Computed values

Within GGA-PBEsol, PbGeSi (space group P-3m1) ((0001)-plane biaxial strain: -1.2%) is found to have a density of states within about 0.2 eV of the Fermi level of 0.550 states/eV per atom and a mean in-plane stress, positive in tension of -0.070 GPa.

Within PBEsol+DMFT, PtVMoS6 (space group Cm) (at the lattice parameters of PtVMoSe6) is found to have a largest lasting moment of a d shell in the paramagnet of 0.363 μB, a largest instantaneous moment of a d shell of 1.816 μB and a mass enhancement of the quasiparticles of 1.220.

Within r²SCAN, monoclinic barium bismuthate (space group C2/m) is found to have a lattice constant a of 10.65 Å, a lattice constant b of 6.156 Å, a lattice constant c of 6.214 Å, a density of 7.881 g/cm³, a mean distance to the nearest neighbour of 2.262 Å and a β of the conventional cell of 125.3 °. Experimentally, BaBiO3 (C2/m) has a = 6.182, b = 6.136, c = 8.663 Å (monoclinic distorted perovskite, ceramic, 300 K, X-ray powder diffraction, on the paper's own axes). Experimentally, BaBiO3 (orthorhombic) has a density of 7.88 g/cm³.

LiAlSe2 (lithium aluminum selenide) (space group I-42d) ([100] axis strained uniaxially by -2.4%) was studied in r²SCAN, where its hole mass (harmonic mean over directions) equals 0.632 m_e, its energy relative to the unstrained cell equals 1.277 meV/atom and its uniaxial stress, positive in tension equals -0.780 GPa.